DFT results

C15 TaCo2 (Fd-3m) by revPBE+D3 → spin moment of Co 0.33 μB
tolbachite (CuCl2) by r2SCANh → spin moment of Cu 0.62 μB; vs expt.: ordered moment = 0.5 μB (for Cu, at 2 K, by neutron diffraction, on a powder)
goslarite (ZnSO4·7H2O) by revTPSS → lattice constant a 6.808 Å, lattice constant b 11.989 Å, lattice constant c 12.235 Å
B1 KI by rev-vdW-DF2 → elastic constant C33 33.3 GPa, elastic constant C44 3.7 GPa, elastic constant C66 3.7 GPa; vs expt.: C44 = 3.64 GPa (ultrasonic pulse technique)
orthorhombic perovskite SmFeO3 by HSEsol (remark: 4f levels left out) → calculated least direct gap 3.51 eV; vs expt.: optical gap = 2.06 eV
γ-Ag2WO4 (Fd-3m), on the r2SCAN structure by an optimally tuned hybrid with spin-orbit coupling → calculated band gap 4.70 eV; vs expt.: band gap = 3.21 eV (powder, diffuse reflectance)
beta-Na2S2 (P63/mmc, No. 194) by GGA-PBE → volume 22.7 Å³ per atom; vs expt.: Na2S2 (R-3m): volume = 26.23 Å³/atom (diffraction)
monoclinic NiPS3 (C2/m, No. 12) by rev-vdW-DF2 → spin moment of Ni 1.08 μB; vs expt.: ordered moment = 1.05 μB (monoclinic layered honeycomb, for Ni, quoted from earlier experiment)
B1 RbF by HSE → formation energy -2.73 eV per atom; vs expt.: formation enthalpy = -549.2 kJ/mol (298 K, thermochemical table)
monoclinic Pb2O3 (P21/c, No. 14) by r²SCAN → volume 15.6 Å³ per atom; vs expt.: volume = 15.28 Å³/atom (diffraction)
NH4Cl phase III by PBE+D3 → isotropic shear modulus 15.0 GPa, isotropic Young's modulus 38.0 GPa, isotropic Poisson's ratio 0.266, elastic constant C11 48.4 GPa, elastic constant C12 16.5 GPa, elastic constant C13 16.5 GPa
CsCl-type HoRh by SCAN (remark: 4f moments left out) → magnetic moment 0.00 μB per atom
CdCr2S4 thiospinel by GGA-PBEsol → formation energy -0.70 eV per atom
cubic ZrTe3O8 (Ia-3, No. 206) by BLYP → lattice constant a 11.859 Å; vs expt.: a = 11.308 Å (293 K, diffraction)
Heusler Pd2ZrIn by PET-OMat (a learned potential that was trained on PBE), at its own relaxed structure and not DFT's → volume 18.2 Å³ per atom
β-Cs2SO4 by r²SCAN → formation energy -2.02 eV per atom; vs expt.: formation enthalpy = -1442.4 kJ/mol, or -2.1356 eV/atom (298.15 K, solution calorimetry cycle)
orthorhombic K3Cu3Th2S7 (Cmcm, No. 63) by rev-vdW-DF2 → calculated band gap 1.39 eV; vs expt.: optical gap = 2.49 eV (at an unstated temperature, by optical spectroscopy)
cubic CeIr2 (Fd-3m, No. 227) by rVV10 → spin moment of Ce 0.00 μB
CsDyZnTe3 (Cmcm) by RPBE → formation energy -1.12 eV per atom
brannerite-type MgV2O6 by rev-vdW-DF2 → lattice constant a 9.363 Å, lattice constant b 3.461 Å, lattice constant c 6.773 Å, cell angle β 112.51 degrees; vs expt.: a = 9.279, b = 3.502, c = 6.731 Å (powder, X-ray diffraction, on the paper's own axes)
α-CuInSe2 by r2SCAN+D4 → calculated least direct gap 0.07 eV; vs expt.: band gap = 1.04 eV (chalcopyrite, single crystal, 300 K, spectroscopic ellipsometry)
inverse spinel CuFe2O4 (Imma, No. 74), cell and ions relaxed in r2SCAN+rVV10 by HSE (remark: on the structure from r²SCAN+rVV10) → electronic permittivity 5.47
monoclinic Zn2MoO4(TeO3) (P21, No. 4) by r²SCAN → cohesive energy 4.47 eV per atom
gillespite I (BaFeSi4O10) by BEEF-vdW → isotropic shear modulus 27.8 GPa, isotropic Young's modulus 74.7 GPa, isotropic Poisson's ratio 0.345, elastic constant C11 158 GPa, elastic constant C12 78.8 GPa, elastic constant C13 50.4 GPa
gamma-Ge3N4 (Fd-3m) by rVV10 → elastic constant C33 321 GPa, elastic constant C44 202 GPa, elastic constant C66 202 GPa
iron pyrite (FeS2) by DFT-LDA → longitudinal speed of sound 8.74 km/s, transverse speed of sound 5.48 km/s, Debye temperature 773 K; vs expt.: longitudinal speed of sound = 8.1 km/s (pyrite, isotropic polycrystalline average), transverse speed of sound = 5.18 km/s (pyrite, isotropic polycrystalline average), Debye temperature = 615 K (pyrite, from elastic constants, S2 counted as one unit)
orthorhombic Ag8GeS6 by SCAN (remark: it relaxed far from the starting structure) → formation energy -0.20 eV per atom; vs expt.: formation enthalpy = -288 kJ/mol (at 298 K, by electromotive force measurements)
cubic MnPd (Pm-3m, No. 221) by HSE06+D3 → spin moment of Mn 4.33 μB; vs expt.: MnPd (P4/mmm): ordered moment = 4.4 μB (for Mn, neutron diffraction)
fluorite CdF2 (Fm-3m, No. 225) by DFT-LDA → elastic constant C33 205 GPa, elastic constant C44 25.4 GPa, elastic constant C66 25.4 GPa; vs expt.: C44 = 22 GPa (fluorite, single crystal, 295 K)
orthorhombic Ag2CrO4, at the r2SCAN geometry by PBE0 → calculated band gap 3.22 eV; vs expt.: band gap = 1.75 eV
wurtzite GaN (P63mc) by r2SCAN+D4 (remark: the highest of several in any direction) → LO phonon at Γ 747 cm⁻¹; vs expt.: zone-centre LO phonon = 745 cm⁻¹ (wurtzite, single crystal, E1, Raman)
RbCoF3 (Pm-3m), on the r2SCAN+U structure by r2SCAN+U with independent particles and HSE06's gap, where absorption reaches 1 per μm → calculated optical gap 6.24 eV